DFT (PBEsol) predicts that InGa2PSb2 in I-4m2 has a shear modulus (Hill average) of 27.76 GPa, a Young's modulus (Hill average) of 71.27 GPa, an elastic constant C11 of 93.98 GPa, an elastic constant C12 of 28.94 GPa, an elastic constant C13 of 41.23 GPa and an elastic constant C33 of 83.80 GPa.
PET-OMat-S (machine-learned potential) predicts that tetragonal Ni₃Ti₄P₈ in P4̄m2, tetragonal has a shear modulus (Hill average) of 76.52 GPa, a Young's modulus (Hill average) of 194.2 GPa, an elastic constant C11 of 232.0 GPa, an elastic constant C12 of 92.39 GPa, an elastic constant C13 of 99.25 GPa and an elastic constant C33 of 213.1 GPa.
DFT (PBEsol) predicts that chalcopyrite silver aluminum sulfide has a shear modulus (Hill average) of 20.92 GPa, a Young's modulus (Hill average) of 57.40 GPa, an elastic constant C11 of 95.51 GPa, an elastic constant C12 of 66.53 GPa and an elastic constant C13 of 65.29 GPa.
SevenNet-0 (machine-learned potential) gives rhombohedral LuGaO₃ in R3̄, rhombohedral a shear modulus (Hill average) of 63.10 GPa, a Young's modulus (Hill average) of 169.2 GPa, an elastic constant C11 of 286.9 GPa, an elastic constant C12 of 155.1 GPa, an elastic constant C13 of 116.2 GPa and an elastic constant C33 of 253.7 GPa.
PET-OMat-S (machine-learned potential) gives TaW in Cmmm a shear modulus (Hill average) of 71.03 GPa, a Young's modulus (Hill average) of 193.7 GPa, a Poisson's ratio (Hill average) of 0.363, a longitudinal speed of sound in a polycrystal of 4.320 km/s, a transverse speed of sound in a polycrystal of 2.001 km/s and an elastic Debye temperature of 260.6 K.
PET-OMat-S (machine-learned potential) gives tetragonal BeLiP in P4/nmm, tetragonal a shear modulus (Hill average) of 45.62 GPa, a Young's modulus (Hill average) of 108.8 GPa, an elastic constant C11 of 165.2 GPa, an elastic constant C12 of 2.90 GPa, an elastic constant C13 of 20.77 GPa and an elastic constant C33 of 114.8 GPa.
PET-OMat-S (machine-learned potential) gives Hg5S4Se in I-4m2 a shear modulus (Hill average) of 16.56 GPa, a Young's modulus (Hill average) of 44.46 GPa, an elastic constant C11 of 75.27 GPa, an elastic constant C12 of 24.64 GPa, an elastic constant C13 of 41.21 GPa and an elastic constant C33 of 58.70 GPa.
PET-OMat-S (machine-learned potential) predicts that orthorhombic NiCoRuSi₆ in Imm2, orthorhombic has a shear modulus (Hill average) of 43.55 GPa and a Young's modulus (Hill average) of 120.0 GPa.
MACE-MPA-0 (machine-learned potential) predicts that Al2PAs in F-43m has a shear modulus (Hill average) of 38.55 GPa, a Young's modulus (Hill average) of 101.3 GPa, an elastic constant C11 of 122.0 GPa, an elastic constant C12 of 75.10 GPa and an elastic constant C44 of 53.80 GPa.
SevenNet-l3i5+D3(BJ) (machine-learned potential) predicts that rhombohedral InTlZnO₄ in R3m, rhombohedral has a shear modulus (Hill average) of 34.95 GPa, a Young's modulus (Hill average) of 96.14 GPa, an elastic constant C11 of 185.3 GPa, an elastic constant C12 of 124.7 GPa, an elastic constant C13 of 93.07 GPa and an elastic constant C33 of 172.2 GPa.
DFT (PBEsol) predicts that β-silver iodide in P6₃mc, hexagonal has a shear modulus (Hill average) of 6.38 GPa, a Young's modulus (Hill average) of 18.03 GPa, an elastic constant C11 of 42.93 GPa, an elastic constant C12 of 31.00 GPa and an elastic constant C13 of 28.03 GPa. In experiments on it, the shear modulus is 4.4 GPa (β), the Young's modulus is 12 GPa (β), the C11 is 29.3 GPa (295 K), the C12 is 21.3 GPa (295 K) and the C13 is 19.6 GPa (wurtzite, 298 K).
MACE-MPA-0 (machine-learned potential) predicts that rhombohedral AlInSe₃ in R3̄c, rhombohedral has a shear modulus (Hill average) of 11.95 GPa, a Young's modulus (Hill average) of 33.30 GPa, an elastic constant C11 of 86.65 GPa, an elastic constant C12 of 73.30 GPa, an elastic constant C13 of 27.38 GPa and an elastic constant C33 of 63.40 GPa.
rigid-ion Morse (force field) gives orthorhombic lithium orthosilicate (Li₄SiO₄) in Cmcm, orthorhombic a shear modulus (Hill average) of 44.24 GPa, a Young's modulus (Hill average) of 118.2 GPa, a Poisson's ratio (Hill average) of 0.336, a longitudinal speed of sound in a polycrystal of 8.644 km/s, a transverse speed of sound in a polycrystal of 4.297 km/s and an elastic Debye temperature of 684.4 K. When Li4SiO4 (P21/m) is measured, the Young's modulus is 138 GPa (ceramic) and the Poisson's ratio is 0.24 (polycrystal, 293 K, 10% porosity).
PET-OMAD-S (machine-learned potential) gives LuIn3 in Pm-3m a shear modulus (Hill average) of 19.61 GPa, a Young's modulus (Hill average) of 53.29 GPa, an elastic constant C11 of 80.60 GPa, an elastic constant C12 of 53.88 GPa, an elastic constant C44 of 25.37 GPa and a Poisson's ratio (Hill average) of 0.358.
SevenNet-l3i5 (machine-learned potential) predicts that trigonal Zn₂CdMg₃O₆ in P3m1, trigonal has a shear modulus (Hill average) of 35.69 GPa, a Young's modulus (Hill average) of 96.94 GPa, an elastic constant C11 of 166.1 GPa, an elastic constant C12 of 91.44 GPa, an elastic constant C13 of 86.37 GPa and an elastic constant C33 of 163.5 GPa.
DFT (r2SCAN) gives monoclinic InSc₂YN₄ in P2/m, monoclinic a shear modulus (Hill average) of 128.5 GPa, a Young's modulus (Hill average) of 315.1 GPa, a Poisson's ratio (Hill average) of 0.226, a longitudinal speed of sound in a polycrystal of 7.928 km/s and a transverse speed of sound in a polycrystal of 4.719 km/s.
MACE-MPA-0 (machine-learned potential) gives hexagonal Au₂Th in P6/mmm, hexagonal (at 3 GPa) a shear modulus (Hill average) of 35.72 GPa, a Young's modulus (Hill average) of 98.79 GPa, an elastic constant C11 of 226.9 GPa, an elastic constant C12 of 149.9 GPa, an elastic constant C13 of 97.23 GPa and an elastic constant C33 of 163.7 GPa.
PET-OMat-S (machine-learned potential) predicts that rutile-type cobalt(II) fluoride has a shear modulus (Hill average) of 36.27 GPa, a Young's modulus (Hill average) of 96.72 GPa, a Poisson's ratio (Hill average) of 0.334, a longitudinal speed of sound in a polycrystal of 5.724 km/s, a transverse speed of sound in a polycrystal of 2.861 km/s and an elastic Debye temperature of 416.1 K. In experiments on it, the shear modulus is 37.71 GPa (rutile, 298 K, Hill average from single-crystal elastic constants, ultrasonic pulse), the Poisson's ratio is 0.347 (rutile, 298 K, Hill average from single-crystal elastic constants, ultrasonic pulse), the longitudinal speed of sound is 5.438 km/s (rutile, 298 K, isotropic Hill average from single-crystal elastic constants, resonance), the transverse speed of sound is 2.866 km/s (rutile, 298 K, isotropic Hill average from single-crystal elastic constants, ultrasonic pulse) and the Debye temperature is 422.5 K (rutile, 298 K, from elastic constants, from Hill average sound velocities at room temperature, ultrasonic pulse).
rVV10 gives hexagonal GaBP₂ in P6̄m2, hexagonal a shear modulus (Hill average) of 24.54 GPa, a Young's modulus (Hill average) of 63.33 GPa, an elastic constant C11 of 228.2 GPa, an elastic constant C12 of 111.8 GPa and an elastic constant C13 of 3.04 GPa.
PET-OMAD-S (machine-learned potential) predicts that monoclinic Ga₅In₂N₂Sb₅ in Cm, monoclinic (remark: doubtful: it relaxed to a cell whose proportions differ from the given one's by over 8%) has a shear modulus (Hill average) of 19.72 GPa and a Young's modulus (Hill average) of 53.37 GPa.
MACE-MPA-0 (machine-learned potential) gives cubic Ni₂Th in Fd3̄m, cubic a shear modulus (Hill average) of 19.81 GPa, a Young's modulus (Hill average) of 56.01 GPa, an elastic constant C11 of 127.0 GPa, an elastic constant C12 of 98.88 GPa, an elastic constant C44 of 24.90 GPa and a Poisson's ratio (Hill average) of 0.414.
PET-MAD-S 1.6+D3(BJ) (machine-learned potential) gives trigonal Sn₄ZrS₈Se₂ in P3m1, trigonal a shear modulus (Hill average) of 22.50 GPa, a Young's modulus (Hill average) of 56.66 GPa, an elastic constant C11 of 126.6 GPa, an elastic constant C12 of 39.85 GPa, an elastic constant C13 of 12.83 GPa and an elastic constant C33 of 38.31 GPa.
GFN1-xTB (tight binding) gives zinc-blende SiGe a shear modulus (Hill average) of 39.28 GPa, a Young's modulus (Hill average) of 100.6 GPa, an energy relative to the Imm2 structure of 12.74 meV/atom, a Poisson's ratio (Hill average) of 0.281 and a Vickers hardness (empirical estimate) of 5.932 GPa.
PET-OMat-S (machine-learned potential) predicts that tetragonal VGaCu₂Se₄ in I4̄, tetragonal has a shear modulus (Hill average) of 19.16 GPa, a Young's modulus (Hill average) of 52.09 GPa, an elastic constant C11 of 76.25 GPa, an elastic constant C12 of 53.27 GPa, an elastic constant C13 of 54.21 GPa and an elastic constant C33 of 80.07 GPa.
PET-OMat-S (machine-learned potential) gives orthorhombic PtIrSi₂ in Pmc2₁, orthorhombic a shear modulus (Hill average) of 84.21 GPa, a Young's modulus (Hill average) of 221.0 GPa, a Poisson's ratio (Hill average) of 0.312, a longitudinal speed of sound in a polycrystal of 4.995 km/s, a transverse speed of sound in a polycrystal of 2.611 km/s and an elastic Debye temperature of 353.4 K.
rigid-ion Morse (force field) predicts that cubic titanium dioxide (TiO₂) in Fd3̄m, cubic has a shear modulus (Hill average) of 25.01 GPa and a Young's modulus (Hill average) of 68.81 GPa. In the lab, TiO2 (rutile, P42/mnm) shows a shear modulus of 115 GPa. In the lab, TiO2 (tetragonal) shows a Young's modulus of 280 GPa.
PET-OMat-S (machine-learned potential) gives Ta2NbSi6 in C222 a shear modulus (Hill average) of 129.0 GPa and a Young's modulus (Hill average) of 311.9 GPa.
DFT (PBE) predicts that tetragonal LaNaSbI in P4/mmm, tetragonal has a shear modulus (Hill average) of 18.43 GPa, a Young's modulus (Hill average) of 46.68 GPa, an elastic constant C11 of 64.34 GPa, an elastic constant C12 of 36.39 GPa, an elastic constant C13 of 10.66 GPa and an elastic constant C33 of 60.70 GPa.
PET-OMat-S (machine-learned potential) predicts that monoclinic MoTiZr₂Si₈ in P2, monoclinic has a shear modulus (Hill average) of 101.2 GPa and a Young's modulus (Hill average) of 245.1 GPa.
PET-OMat-S (machine-learned potential) gives WNbC in P3m1 a shear modulus (Hill average) of 120.7 GPa, a Young's modulus (Hill average) of 312.0 GPa, an elastic constant C11 of 435.2 GPa, an elastic constant C12 of 130.6 GPa, an elastic constant C13 of 173.3 GPa and an elastic constant C33 of 436.2 GPa.
MACE-MPA-0 (machine-learned potential) predicts that hexagonal Sn₂Mo in P6₄22, hexagonal has a shear modulus (Hill average) of 50.06 GPa, a Young's modulus (Hill average) of 127.8 GPa, an elastic constant C11 of 140.8 GPa, an elastic constant C12 of 43.66 GPa, an elastic constant C13 of 74.13 GPa and an elastic constant C33 of 234.7 GPa.
DFT (r2SCAN) predicts that tetragonal HfPbBa₂O₆ in P4/mmm, tetragonal has a shear modulus (Hill average) of 87.57 GPa and a Young's modulus (Hill average) of 219.3 GPa.